Crystal; Symmetry; System; Method; Remark; Highest optical phonon frequency at Γ [1/cm]; measured
anti-La2O3-type Mg3Sb2; -; -; r2SCAN meta-GGA; without LO-TO splitting; 251; -
tetragonal Pb2BiTaO6; P4/mmm; -; MACE-MPA-0 (machine-learned potential); without LO-TO splitting; 759; -
Sn2CO2; -; 2D sheet; MACE-MPA-0+D3(BJ) (machine-learned potential); without LO-TO splitting; 545; -
tetragonal NaZnAs; P4/nmm; (001) biaxial strain, ε = +0.75%; DFT (PBEsol); without LO-TO splitting; 228; -
trigonal ordered GaSe0.75S0.25; P3m1; (0001) biaxial strain, ε = -1.2%; SevenNet-l3i5+D3(BJ) (machine-learned potential); without LO-TO splitting; 308; unstrained GaSe0.75S0.25 (alloy, P-6m2): highest zone-centre phonon 324.9 cm⁻¹ (300 K, Raman scattering)
rhombohedral SnGeSTe; R3m; -; DFT (PBEsol); without LO-TO splitting; 193; -
hexagonal ZrN (zirconium nitride); P6_3/mmc; (0001) biaxial strain, ε = -1.6%; PET-OMAD-S (machine-learned potential); without LO-TO splitting; 632; -
cubic ordered Cr3Ga0.5Al0.5; Pm-3; -; MACE-MPA-0 (machine-learned potential); without LO-TO splitting; 375; -